DFT results

Task: estimate the PET-MAD-S 1.6 (machine-learned potential) result for Ba substituting for La in LaRuPdSi2 [I-4m2] (1 in 9).
Answer: substitutional energy 1.5 eV

Q: What does HISS give for Fe8Si [I4/mmm]?
A: The net magnetic moment μ is 2.4 μB/atom.

Q: What does mBEEF give for a neutral interstitial O atom in Ti6TaAlC4 [P-6m2, #187] (48-atom cell, from the pure elements) (remark: doubtful: it includes the strain energy of another functional's geometry)?
A: The energy of formation is -5.0 eV.

Q: What does MS2 give for a neutral In antisite on the Al site (site 2 of 2) in ScIn2Al2N5 [Cm, #8] (30-atom cell, from the pure elements) (remark: doubtful: it includes the strain energy of another functional's geometry)?
A: The energy of formation is 2.9 eV.

Q: What does mBEEF give for Fe substituting for Mn in quadruple perovskite CaCu3Mn4O12 [Im-3, #204] (12.5% Fe) (remark: doubtful: the run may have ended in a false, metastable or unconverged electronic or spin state)?
A: The total magnetic moment per cell is 27 μB and the maximum local spin moment is 2.890 μB.

Q: What does HISS give for foordite (tin niobate)?
A: The calculated max. energy gap near EF is 2.934 eV and the calculated occupied-unoccupied gap is 2.934 eV.
Measurements on it find an optical gap of 2.33 eV (roughly, with about 2.45 eV in most powders from a flux, at an unstated temperature, by diffuse reflectance).

Q: What does DFT (PBEsol) give for a (1 0 0)-oriented surface of Pt2Pd2Ni5 [C2/m, #12] (5.2 Å film)?
A: The surface energy per unit area is 2.3 J m⁻².

Q: What does HSE12 give for a sheet of NbSe2I2 [C2/m] (1 layer)?
A: The calculated minimum vertical band gap is 2.408 eV.

Q: What does r2SCAN+D3(BJ) give for Se substituting for S (site 2 of 5) in Hf2TaS5Te [P1, #1] (1 in 20) (remark: doubtful: the cells may differ in a second way, such as a distortion that only some of them made, so their differences needn't come from the stated change)?
A: The substitutional energy is 0.4 eV.

Task: estimate the HSE06 hybrid DFT result for a (1 0 0)-oriented surface of ordered Cd0.5Hg0.5S [Pna21, #33] (3.6 Å film).
Answer: surface energy per unit area 0.2 J m⁻²

Q: What does DFT-LDA give for a neutral Cu-site vacancy in CaCu2Zn9 [P6/mmm, #191] (36-atom cell)?
A: The average DOS within approximately ±0.4 eV of the Fermi level is 0.276 states/eV per atom.

Task: estimate the r2SCAN meta-GGA result for Sn substituting for In (site 7 of 8) in In8P4As3Sb [Cm, #8] (1 in 16).
Answer: substitutional energy 1.2 eV